Calculated properties

Experimentally, BaCu2SnSe4 (Ama2) has a band gap of 1.72 eV (powder). Within HSE06, copper barium tin selenide (BaCu2SnSe4) [No. 40] is found to have a calculated minimum vertical gap between the valence and conduction bands of 1.57 eV.

CsBaBiUO7 [Imma] (temperature: 900, bands: hse06, carriers: electrons, doping: 19) was studied in r²SCAN's bands fitted to HSE06's (with spin-orbit coupling), where its SOC-included HSE06 gap of the input bands equals 2.44 eV.

Within r²SCAN+rVV10, Al(CO3)F [P-6] is found to have a D_calc of 2.41 g/cm3, an E_hull (compound itself excluded from the hull) of 60 meV atom⁻¹ and a cohesive energy of 5.94 eV atom⁻¹.

The (30-1) surface of Sb4TeSe5 [P21/m] was studied in r²SCAN+rVV10, where its surface energy equals 0.28 J/m².

Within r²SCAN+rVV10, a (210)-oriented Sn2SbO6 surface [No. 136] is found to have a surface energy of 1.02 J/m².

a (10-11)-oriented GaGeSe surface [No. 164] was studied in r²SCAN+D4, where its surface energy equals 0.86 J/m².

The (011) surface of LaY7O12 [C2/c] was studied in r2SCAN, where its ionization potential equals 5.51 eV.

PbLuMn2Te8 [No. 99] (wavelength: 633, thickness: 10) was studied in r²SCAN+rVV10, from the optical spectrum, where its conduction-electron plasma energy equals 4.66 eV.